Q: What does HSE06 give for Hf2VC3 (space group I4/mmm) (remark: doubtful: it includes the strain energy of another functional's geometry)?
A: The E_f is -0.72 eV per atom.

Q: What does PBEsol give for the (010) surface of Ca2MgS3 (space group Immm) (13.8 Å film)?
A: The surface energy is 0.45 J/m^2.

Task: estimate the PBEsol result for a neutral tungsten-site vacancy in Nb5W2 (space group I4/mmm) (35-atom supercell).
Answer: electronic DOS in a window of about ±0.4 eV centered on the Fermi energy 1.044 states/eV per atom

Q: What does PET-OMat-S (machine-learned potential) give for a neutral H interstitial in Mg2ScPd3 (space group P4/mmm) (24-atom cell, from the pure elements)?
A: The E_f is -0.13 eV.

Q: What does HSE06 give for a bromine dopant on a tellurium site (6-fold site) in Sn2Sb2STe4 (space group P-3m1) (1 out of 16)?
A: The calculated widest gap in the density of states around EF is 0.251 eV and the calculated electronic gap between occupied and empty levels is 0.000 eV.

Task: estimate the HSE06 result for Ga3As2Sb(110) surface (space group Cmc21) (8.1 Å thick).
Answer: EA 3.57 eV

Task: estimate the r²SCAN+D3(BJ)-ATM result for NbSn2(001) surface (space group I4/mmm) (18.5 Å thick).
Answer: electronic DOS in a window of about ±0.2 eV centered on the Fermi energy 0.455 states/eV per atom

Task: estimate the r2SCAN result for Ga3AlP2Sb2(11-20) surface (space group R3m) (4.1 Å thick).
Answer: ionization energy 5.54 eV

Q: What does HSE06 give for a rhodium dopant on a molybdenum site in molybdenum diphosphide (space group Cmc21) (1 out of 12)?
A: The energy of substitution is 0.94 eV.

Q: What does PBEsol give for TaNb7(100) surface (space group I4/mmm) (9.2 Å thick)?
A: The surface energy is 2.35 J/m^2.

Q: What does rVV10 give for a rhenium dopant on a ruthenium site (next to 5 As and 1 P) in Ru2As3P (space group Pm) (1 out of 8)?
A: The net spin magnetisation per cell is 0.901 μ_B and the maximum atom-resolved spin moment is 0.487 μ_B.

Q: What does LDA give for the (110) surface of Zr4TiZn (space group P4/mmm) (4.4 Å film)?
A: The electronic DOS in a window of about ±0.2 eV centered on the Fermi energy is 1.357 states/eV per atom.

Q: What does BEEF-vdW give for a boron dopant on a carbon site in Si11C (space group P3m1) (1 out of 4)?
A: The electronic DOS in a window of about ±0.4 eV centered on the Fermi energy is 0.085 states/eV per atom.

In the lab, Cu2GeS3 (Cc) shows a formation enthalpy of -0.3691 eV/atom (298 K, EMF with Cu4RbCl3I2 solid electrolyte).
Task: estimate the MACE-MPA-0 (machine-learned potential) result for monoclinic copper germanium sulfide.
Answer: E_f -0.33 eV per atom

Task: estimate the HSE06 result for a carbon dopant on a nitrogen site (next to 3 Ga and 3 Sc) in Sc2GaAl2N5 (space group R-3m) (20% C-doped).
Answer: calculated electronic gap between occupied and empty levels 0.000 eV

Task: estimate the PBEsol result for a neutral molybdenum-site vacancy in ZnMoN2 (space group P63mc) (32-atom supercell).
Answer: electronic DOS in a window of about ±0.4 eV centered on the Fermi energy 0.215 states/eV per atom

Q: What does HSE06 give for the (111) surface of Cs2ThCl6 (space group Fm-3m) (12.3 Å film)?
A: The calculated energy gap is 6.68 eV.

Task: estimate the PBEsol+D3(BJ) result for SrTlO2Br(010) surface (space group P21/m) (4.4 Å thick).
Answer: ionization energy 5.88 eV

Q: What does r2SCAN give for La6RhSn2 (space group P31m)?
A: The electronic DOS in a window of about ±0.4 eV centered on the Fermi energy is 1.189 states/eV per atom.

Q: What does HSE06 give for a neutral Sr vacancy in Sr2Nb2O7 (space group C2/m) (33-atom cell, from the pure elements)?
A: The E_f is 10.68 eV.

Task: estimate the MS1 result for InAl8(100) surface (space group I4/mmm) (17.6 Å thick).
Answer: electronic DOS in a window of about ±0.2 eV centered on the Fermi energy 0.406 states/eV per atom

Task: estimate the vdW-DF-cx result for corundum-type Ti2O3 (space group R-3c).
Answer: electronic DOS in a window of about ±0.4 eV centered on the Fermi energy 0.589 states/eV per atom

Task: estimate the LDA result for IrPt3Ge4 (space group Pm).
Answer: electronic DOS in a window of about ±0.4 eV centered on the Fermi energy 0.284 states/eV per atom

Task: estimate the r²SCAN+D3(BJ) result for a neutral Cu vacancy in YPd8Cu4 (space group C2/m) (26-atom cell, from the pure elements) (remark: doubtful: it includes the strain energy of another functional's geometry).
Answer: E_f 1.50 eV

Task: estimate the PBEsol result for ZnBi2F8 (space group C2/m).
Answer: transverse wave speed cT in a polycrystalline solid 1.963 km s⁻¹ and Debye temperature from elastic wave velocities 269.6 K

Q: What does BEEF-vdW give for a neutral titanium-on-tungsten antisite defect in TiNbWN3 (space group P3m1) (vs. pure elements, 24 atoms/cell)?
A: The E_f is -2.84 eV.

Task: estimate the HSE06 result for CoNiCu3(11-20) surface (space group R3m) (5.0 Å thick).
Answer: net magnetization 0.57 Bohr magnetons per atom

Task: estimate the MACE-MPA-0 (machine-learned potential) result for a neutral zirconium-site vacancy (12-fold site) in Zr4O (space group Pm-3m) (40-atom supercell, O-rich conditions).
Answer: E_f 0.98 eV

Q: What does PBEsol give for Hf2Ti2Ni4SiGe3 (space group Cm)?
A: The mh* (harmonic average over directions) is 0.740 m0 and the excess enthalpy over a mechanical mixture of R3m HfTiNi2Si2 and R3m HfTiNi2Ge2 is 2.637 meV/atom.

Q: What does PBEsol give for an aluminum dopant on an indium site (site 4 of 5) in In5Ga2Te5Se2 (space group Cm) (1 out of 15)?
A: The energy of substitution is -0.05 eV.

Q: What does HSE06 give for SrZrSbAsO8 (space group Cm)?
A: The ρ_calc is 4.375 g/cm3, the ⟨dNN⟩ is 1.847 Å, the unit-cell parameter a is 8.663 Å, the b-axis length is 5.793 Å, the c-axis lattice parameter is 7.617 Å and the lattice parameter β (conventional cell) is 90.77 degrees.

Task: estimate the optB88-vdW result for a tantalum dopant on a titanium site in TiMoCu (space group P4/nmm) (1 out of 8).
Answer: electronic DOS in a window of about ±0.4 eV centered on the Fermi energy 0.610 states/eV per atom